First-principles data

| Crystal | Symmetry | Theory | Energy of formation [eV per atom] | experiment |
|---|---|---|---|---|
| AmRu2P2 | #139 | DFT (r2SCAN) | -1.02 | - |
| YCoRu3B4 | P21/m | DFT (r2SCAN) | -0.49 | - |
| cubic antiperovskite Mg3SbN | - | DFT (PBE) | -0.61 | - |
| Co2PdCl6 | #164 | r2SCAN+U | -0.91 | - |
| YFe4N4 | #87 | DFT (r2SCAN) | -0.46 | - |
| BaCo2S3 | Cmcm | DFT (r2SCAN) | -1.09 | - |
| LiMnO(AsO4) | #2 | r2SCAN+U+rVV10 | -1.78 | - |
| BaTaO2N | Pmc21 | DFT (PBE) | -2.37 | - |
| Li5AsSe | P4/mmm | DFT (r2SCAN) | -1.04 | - |
| Pd6CdZn | #123 | DFT (r2SCAN) | -0.32 | - |
| Ba2MoO4 | #139 | r2SCAN+U | -2.74 | - |
| NaBiO3 | Fd-3m | DFT (r2SCAN) | -1.21 | - |
| ScCoIrGa4 | #123 | DFT (r2SCAN) | -0.54 | - |
| Pb2SiO4 | #9 | DFT (PBE) | -1.83 | Pb2SiO4 (phase not stated): formation enthalpy = -1363.1 kJ/mol (298 K) |
| Na3As | P63cm | DFT (r2SCAN) | -0.55 | formation enthalpy = -200 kJ/mol (powder, experimental enthalpy quoted from thermochemical tables) |
| Cs2KLaP2 | Ibam | DFT (r2SCAN) | -0.82 | - |